crystal & space group & system & method & calculated band-gap energy [eV] & observed \\
\hline
SrTiO3 & R3m & - & GW (G0W0 from LDA) & 3.54 & SrTiO3 (perovskite, Pm-3m): band gap = 3.25 eV (ellipsometry) \\
D022 VPt3 & - & uniaxial strain ε = -3% along [110] & optB88-vdW & 0.00 & - \\
Pb2SSe & Fd-3m & - & HSE06@PBE & 0.58 & PbS0.5Se0.5 (alloy, Fm-3m): band gap = 0.33 eV (300 K) \\
rhombohedral BaTiO3 & R3m & +2% biaxial strain in the (0001) plane, other dimensions held & HSE06 & 4.00 & unstrained BaTiO3 (perovskite, P4mm): band gap = 3.3 eV (approximate) \\
GeZrO3 & Pm-3m & - & r²SCAN & 1.70 & - \\
Mg2SSe & P3m1 & - & PBEsol & 2.74 & - \\
InGa3Se3S & P3m1 & pressure: 3 GPa & HSE06@PBE & 1.41 & - \\
In2AlN3 & R3 & - & HSE06@PBE & 1.66 & - \\
CdHgBr2I2 & P-4m2 & uniaxial strain ε = +0.5% along [110] & B3LYP & 2.45 & - \\
BaSrHf2O6 & I-42m & - & PBEsol & 3.89 & - \\
LiInPCl & P-6m2 & - & r²SCAN & 0.00 & - \\
GeZn5O6 & P3m1 & - & HSE06@PBE & 1.31 & - \\
bismuth ruthenium iron oxide (Bi2RuFeO6) & R3 & (0001)-plane biaxial strain: +1% & PBE & 0.00 & - \\
intermetallic AgNiSn & I4/mmm & - & r²SCAN & 0.00 & - \\
wurtzite aluminium antimonide & P63mc & - & PBE & 0.96 & AlSb (F-43m): band gap = 1.62 eV (300 K) \\
gold tin sulfide (Au2SnS3) & Cc & - & HSE06@PBE & 2.04 & - \\
lead hafnium zirconium oxide (Pb2HfZrO6) & P4/mmm & - & PBEsol & 2.36 & - \\
magnesium aluminum zirconium oxide (MgAl2ZrO6) & P4/mmm & - & PBE & 1.94 & - \\
β-gallium monosulfide & - & - & PBE+D3(BJ) & 1.56 & band gap = 2.5 eV \\
indium gallium arsenide (InGaAs2) & P3m1 & - & PBE+D3 & 0.00 & Ga0.5In0.5As (alloy): band gap = 0.8 eV (polycrystal, 100 K, direct, n = 5e16 to 2.5e18 cm-3, photoconductivity) \\
IrAl & R-3m & - & r²SCAN & 0.00 & - \\
Cd3STe2 & P3m1 & - & LDA+SOC & 0.00 & - \\
Ga2AlP3 & Cm & - & PBEsol & 1.46 & - \\
MnBi (manganese bismuthide) & P63/mmc & (11-20)-plane biaxial strain: -2.25% & PBE & 0.00 & unstrained MnBi (low-temperature phase, NiAs type, P63/mmc): band gap = 0 eV (metallic, no gap) \\
MoB4 & Pnnm & on the lattice of CrB4 & PBEsol & 0.00 & - \\
WMo3S5Se3 & Pm & uniaxial strain ε = +3% along [010] & PBE & 0.72 & - \\
B2 ScRu & - & pressure: 4 GPa & WC & 0.00 & - \\
beryllium germanide (Be2Ge) & Fm-3m & (110)-plane biaxial strain: +2.25% & r²SCAN & 0.00 & - \\
MnSbSe2I & C2/m & spin-restricted & PBE & 0.00 & - \\
Th2AsPTe2 & P-4m2 & - & PBEsol & 0.00 & - \\
Nb2C (niobium hemicarbide) & P-3m1 & (0001)-plane biaxial strain: +0.8% & r²SCAN & 0.00 & unstrained NbC0.5 (alloy, orthorhombic): band gap = 0 eV (a metal, no gap) \\
Ca2Ge (dicalcium germanide) & Pnma & under biaxial strain of -1.5% in the (001) plane, other dimensions fixed & PBEsol & 0.17 & - \\